W3MoS2Se6 in Pm | PBE+D3(BJ) | volume 19 Å³/atom
WReS4 in P-6m2 | rev-vdW-DF2 | density of states within about 0.2 eV of the Fermi level 0.575 states/eV per atom | spin polarisation near the Fermi level 12.02 % | largest spin moment on one atom 0.312 μB
SrCaZr2O6 in P4/mmm | PBE | theoretical smallest direct gap 3.648 eV
InGaTe3 in C2/m | PBEsol | formation energy -0.1 eV/atom
2H-CuAlO2 | TPSS (remark: doubtful: it includes the strain energy of another functional's geometry) | energy relative to the R3m structure -456.9 meV/atom
Zr2VMo3 in P63/mmc | PBE | volume 18 Å³/atom
TaNb3O8 in Pmmm, +1.5% biaxial strain in the (001) plane | r2SCAN | density of states within about 0.4 eV of the Fermi level 0.460 states/eV per atom | mean in-plane stress, positive in tension 8.141 GPa
TiO2 in Fd-3m | GFN1-xTB (tight binding) | theoretical band gap 3.2 eV [expt.: TiO2 (phase not stated): band gap = 3.04 eV]
CoNi3Si8 in P4/mmm, +1.12% shear strain between [110] and [001] | GFN1-xTB (tight binding) (remark: doubtful: it relaxed to a cell whose proportions differ from the given one's by over 8%) | energy relative to the unstrained cell 0.106 meV/atom | shear stress 0.213 GPa
zinc-blende HgSe in F-43m | PBEsol | volume 29 Å³/atom [expt.: volume = 28.07 Å³/atom (diffraction)]
ScGaN2 in P3m1, +1% biaxial strain in the (11-20) plane | PBE (remark: without LO-TO splitting) | highest zone-center phonon 594 cm-1
TaNbO5 in Pm, -1% uniaxial strain along [001] | HSEsol | theoretical band gap 3.4 eV